Calculated properties

[r²SCAN] zirconium phosphide ZrP in R3m: lattice constant a = 3.678 Å, lattice constant c = 19.16 Å, density = 5.422 g/cm³, mean distance to the nearest neighbour = 2.621 Å; vs measured: ZrP (α, Fm-3m): density = 5.43 g/cm³ (X-ray)
[r²SCAN] ZnGePAs in R3m: lattice constant a = 3.927 Å, lattice constant c = 19.22 Å, density = 4.733 g/cm³, mean distance to the nearest neighbour = 2.342 Å, shortest distance from As to its first shell of neighbours = 2.504 Å, longest distance from As to its first shell of neighbours = 2.573 Å
[r²SCAN] mercury zinc telluride HgZnTe2 in R3m: lattice constant a = 4.479 Å, lattice constant c = 22.04 Å, density = 6.780 g/cm³, mean distance to the nearest neighbour = 2.700 Å
[r²SCAN] intermetallic LaYPd4Al2 in P-6m2: lattice constant a = 4.384 Å, lattice constant c = 9.482 Å, density = 7.443 g/cm³, mean distance to the nearest neighbour = 2.718 Å
[HSE] KBa2SbO in P4/mmm: lattice constant a = 5.395 Å, lattice constant c = 5.273 Å, density = 4.884 g/cm³, mean distance to the nearest neighbour = 2.888 Å
[r²SCAN] platinum germanide PtGe2 in Pnnm: lattice constant a = 5.768 Å, lattice constant b = 6.231 Å, lattice constant c = 2.954 Å, density = 10.65 g/cm³, mean distance to the nearest neighbour = 2.505 Å; vs measured: a = 5.779, b = 6.197, c = 2.914 Å (diffraction, on the paper's own axes)
[GGA-PBEsol] CaMg2Sb2 in C2/m: lattice constant a = 8.034 Å, lattice constant b = 4.648 Å, lattice constant c = 7.462 Å, density = 3.960 g/cm³, mean distance to the nearest neighbour = 2.919 Å, mean distance from Mg to its 4 nearest neighbours = 2.860 Å; vs measured: CaMg2Sb2 (Al2CaSi2 type, P-3m1): density = 3.95 g/cm³ (direct density measurement)
[HSE] BaMnSO in P21/m, +1% biaxial strain in the (010) plane: lattice constant a = 4.130 Å, lattice constant b = 6.136 Å, lattice constant c = 6.859 Å, density = 4.814 g/cm³, mean distance to the nearest neighbour = 2.340 Å, shortest distance from Mn to its first shell of neighbours = 1.987 Å
[r²SCAN] chalcopyrite AgGaS2 in I-42d: lattice constant a = 5.749 Å, lattice constant c = 10.40 Å, density = 4.670 g/cm³, mean distance to the nearest neighbour = 2.353 Å; vs measured: a = 5.755 Å, density = 4.58 g/cm³
[r²SCAN] AlB3P2Sb2 in Cmm2, at 12 GPa: lattice constant a = 6.901 Å, lattice constant b = 7.129 Å, lattice constant c = 5.035 Å, density = 4.892 g/cm³, mean distance to the nearest neighbour = 2.080 Å, shortest distance from P to its first shell of neighbours = 1.980 Å
[HSE] Pb3CdS2Se2 in R3m: lattice constant a = 4.202 Å, lattice constant c = 41.19 Å, density = 7.561 g/cm³, mean distance to the nearest neighbour = 2.938 Å
[r2SCAN+rVV10] BiIn2SbTe6 in Pm: lattice constant a = 7.437 Å, lattice constant b = 4.303 Å, lattice constant c = 10.52 Å, density = 6.737 g/cm³, mean distance to the nearest neighbour = 2.966 Å, β of the conventional cell = 103.9 °
[GGA-PBEsol] BaZnO2 in R-3m: lattice constant a = 4.072 Å, lattice constant c = 18.14 Å, density = 4.488 g/cm³, mean distance to the nearest neighbour = 1.981 Å, shortest distance from O to its first shell of neighbours = 1.749 Å, longest distance from O to its first shell of neighbours = 1.749 Å
[r²SCAN] RbMgSbI6 in P312, at 6 GPa: lattice constant a = 7.374 Å, lattice constant c = 6.823 Å, density = 5.132 g/cm³, mean distance to the nearest neighbour = 2.876 Å, shortest distance from Rb to its first shell of neighbours = 3.249 Å, longest distance from Rb to its first shell of neighbours = 3.249 Å
[HSE06+D3] Se5S3 in P1: lattice constant a = 5.557 Å, lattice constant b = 7.174 Å, lattice constant c = 7.143 Å, density = 3.365 g/cm³, mean distance to the nearest neighbour = 2.164 Å, shortest distance from S to its first shell of neighbours = 2.139 Å
[HSE] lead cadmium zinc selenide PbCd2ZnSe4 in Pm, +1.2% (001) biaxial strain: lattice constant a = 7.533 Å, lattice constant b = 4.315 Å, lattice constant c = 7.286 Å, density = 5.731 g/cm³, mean distance to the nearest neighbour = 2.602 Å, shortest distance from Zn to its first shell of neighbours = 2.446 Å